DFT results

Within r²SCAN, Ni2CuAl [P4/mmm] is found to have a bulk resistivity at room temperature of 8.7 μΩ-cm.

VWGe2Si2 [Amm2] was studied in GGA-PBEsol, where its bulk resistivity at room temperature equals 15.6 μΩ-cm.

MnP-type WP [Pnma] was studied in r²SCAN, where its bulk resistivity at room temperature equals 38.9 μΩ-cm. Experiment gives it a resistivity of 40 μΩ cm (orthorhombic MnP-type (B31), single crystal, 295 K, four-probe resistivity).

Within GGA-PBEsol, HfZn3 [P63/mmc] is found to have a bulk resistivity at room temperature of 34.8 μΩ-cm.

Within GGA-PBEsol, HfNb3CN3 [P3m1] is found to have a bulk resistivity at room temperature of 38.0 μΩ-cm.

RuY2Si [P4/mmm] (fixed Y2RuAl cell) was studied in GGA-PBEsol, where its bulk resistivity at room temperature equals 18.5 μΩ-cm.

Within GGA-PBEsol, body-centered tetragonal In ((100) biaxial strain, ε = +3%) is found to have a bulk resistivity at room temperature of 10.6 μΩ-cm. Experimentally, unstrained In (I4/mmm) has a resistivity of 8 μΩ cm (293 K, bulk metal).

InRu2Hf [P4/mmm] was studied in GGA-PBEsol, where its bulk resistivity at room temperature equals 11.4 μΩ-cm.

Within r²SCAN, AuIr2Ti [P4/mmm] is found to have a bulk resistivity at room temperature of 22.8 μΩ-cm.

Within r²SCAN, MoTiNb2 [Cmm2] is found to have a bulk resistivity at room temperature of 45.2 μΩ-cm.

Within GGA-PBEsol, SnMg2SrSi [I4mm] is found to have a bulk resistivity at room temperature of 46.5 μΩ-cm.

ZrTiMoPd [F-43m] was studied in GGA-PBEsol, where its bulk resistivity at room temperature equals 12.3 μΩ-cm.

Within r²SCAN, RuNb2TiN2 [Imm2] (fixed TiMo2RuN2 cell) is found to have a bulk resistivity at room temperature of 46.3 μΩ-cm.

MoTiSi2 [Pmm2] was studied in GGA-PBEsol, where its bulk resistivity at room temperature equals 17.0 μΩ-cm.

Within GGA-PBEsol, ZnPdRhHf [I-4m2] (fixed HfRhNiZn cell) is found to have a bulk resistivity at room temperature of 8.9 μΩ-cm.

AgAuPd [I4mm] was studied in r²SCAN, where its bulk resistivity at room temperature equals 2.5 μΩ-cm.

Within r²SCAN, ZnCuSrBa [R3m] is found to have a bulk resistivity at room temperature of 37.4 μΩ-cm.

Al9CuMoW [P312] was studied in r²SCAN (remark: doubtful), where its bulk resistivity at room temperature equals 223.7 μΩ-cm.

Within r²SCAN, TiNb4CN4 [P-6m2] is found to have a bulk resistivity at room temperature of 34.8 μΩ-cm.

Within r²SCAN, MoV [P4/nmm] is found to have a bulk resistivity at room temperature of 7.0 μΩ-cm.

Within r²SCAN, Mo2RhNi [Pmmm] is found to have a bulk resistivity at room temperature of 18.3 μΩ-cm.

Within r²SCAN, Nb3TiC2Sn2 [P3m1] is found to have a bulk resistivity at room temperature of 21.3 μΩ-cm.

Within r²SCAN, InY3N [Pm-3m] ((001) biaxial strain, ε = +2.25%) is found to have a bulk resistivity at room temperature of 28.3 μΩ-cm.

Hf4BN3 [Pm-3m] was studied in r²SCAN, where its bulk resistivity at room temperature equals 20.7 μΩ-cm.